DFT results

At the r2SCAN0 level, cesium chromate (Pnma) shows a calculated Eg (direct) of 5.89 eV. At the r2SCAN0 level, zinc-blende silver iodide shows a volume of 35.8 Å³/atom. Experiment gives it a volume of 34.31 Å³/atom (diffraction).